r²SCAN+rVV10 gives Bi2SnTe2 (P-3m1) a magnetization M of 0.00 Bohr magnetons per atom.
r2SCAN meta-GGA gives Mg2RuH6 (I4/m) an E_compound − E_competing phases of -95 meV atom⁻¹.
r2SCAN meta-GGA gives LiNiGa2 (Fm-3m) a volume per atom of 12.4 Å^3/atom.
r2SCAN meta-GGA predicts that ScHO (No. 109) has a density ρ of 2.61 g/cm³.
HSE06 hybrid DFT gives CaIn2P2 (No. 194) a calculated smallest direct gap of 1.26 eV.
r²SCAN+rVV10 predicts that Bi2Sn2S5 (No. 164) has a density ρ of 5.95 g/cm³, an E_compound − E_competing phases of 58 meV atom⁻¹ and a cohesive energy of 3.47 eV per atom.
r²SCAN+rVV10 gives Be2Ru(CN)6 (No. 71) a calculated smallest direct gap of 4.08 eV.
r²SCAN with spin-orbit coupling gives Ba(N3)I (No. 129) an energy gap from the r2SCAN meta-GGA with spin-orbit interaction of 4.02 eV.
r²SCAN, averaged at 300 K predicts that Li2ZnGeO4 (No. 31) has an average hole effective mass of 4.58 m₀.
DFT-LDA predicts that CaZn (No. 221) has a formation enthalpy of -0.24 eV per atom.
HSE06 hybrid DFT predicts that RbBa2Nb3O10 (No. 123) has a calculated band-gap energy of 2.81 eV.
r2SCAN meta-GGA predicts that CaPdCd (Pnma) has a formation enthalpy of -0.63 eV per atom.
HSE06 hybrid DFT predicts that FrBaP (No. 129) has a calculated band-gap energy of 1.41 eV.
r²SCAN+rVV10 predicts that Ti2BN (No. 63) has a volume per atom of 10.0 Å^3/atom.
PBEsol, Reuss's bound at 300 K gives Th2Mo2C3 (No. 12) a BR (300 K, PBEsol) of 168.4 GPa.
DFT (PBEsol) gives ThBeGe (P63/mmc) a room-temperature resistivity of 11.7 μΩ·cm.
r²SCAN+rVV10 predicts that RbNaSeO3 (P-3m1) has a density ρ of 4.00 g/cm³, an E_compound − E_competing phases of -5 meV atom⁻¹ and a cohesive energy of 3.82 eV per atom.
r²SCAN+rVV10 gives TiTa2Mo (Fm-3m) a volume per atom of 16.9 Å^3/atom.
r2SCAN meta-GGA gives CaPd (No. 63) a density ρ of 5.25 g/cm³, an E_compound − E_competing phases of -10 meV atom⁻¹, a cohesive energy of 3.76 eV per atom and a total density of states (TDOS) at EF of 0.30 per eV per atom.
HSE06 hybrid DFT predicts that Hg3ZnTe4 (No. 121) has a calculated band-gap energy of 0.00 eV.
r2SCAN meta-GGA gives Nb2W (I4/mmm) a magnetization M of 0.00 Bohr magnetons per atom.
PBEsol, with the gap widened to HSE06's predicts that CsAu (No. 221) (carriers: holes) has a high-frequency dielectric constant with the band gap corrected to the HSE06 value of 5.6 and a static dielectric constant with the band gap corrected to the HSE06 value of 9.4.
r2SCAN meta-GGA predicts that rock-salt MnS has a largest principal effective mass of holes of 0.44 m₀, an energy separation between the highest and second-highest valence bands at the VBM k-point of 0.00 eV, a minimum CB to CB+1 separation ΔE_min around the CBM of 0.86 eV and a smallest energy separation to the next band among states near the valence band maximum of 0.00 eV.
r2SCAN meta-GGA gives Pd3Sb (No. 63) (NSP calculation) a volume per atom of 16.4 Å^3/atom.
G0W0 from r²SCAN gives K2Ti3O7 (Aem2) (gap: G0W0) a calculated lowest direct QP bandgap (G0W0, before subtracting the exciton binding energy) of 6.46 eV.
a learned potential, at 300 K with vibrations, on a structure that the potential relaxed and DFT didn't gives Ho2MoSi2 (No. 127) a finite-temperature volume V at 300 K (MLIP, vibrations included) of 19.52 Å^3/atom.
r²SCAN+rVV10 gives NaBe4As4 (No. 65) a volume per atom of 18.4 Å^3/atom.
r²SCAN+rVV10 predicts that Mg2WTe2Cl4 (No. 156) has a density ρ of 4.93 g/cm³, an E_compound − E_competing phases of 19 meV atom⁻¹ and a cohesive energy of 3.98 eV per atom.
r2SCAN meta-GGA gives Ca4GeS5 (No. 79) a density ρ of 2.86 g/cm³ and a cohesive energy of 4.68 eV per atom.
r2SCAN meta-GGA gives SrLaSi3 (Cmcm) a spectral bandwidth of optical hyperbolicity of 0.00 eV, a C* of 7, a CIELAB lightness of 66, an a* (+ red, − green) of 6, a CIE b* of -4 and a minimum plasma energy over polarizations of 2.04 eV.
r2SCAN meta-GGA predicts that LiSn (Pmma) has a volume per atom of 20.6 Å^3/atom. In the lab, LiSn (P2/m) shows a volume of 20.53 Å³/atom (diffraction).
r²SCAN+rVV10 predicts that Hg2BrCl (No. 107) has a magnetization M of 0.00 Bohr magnetons per atom.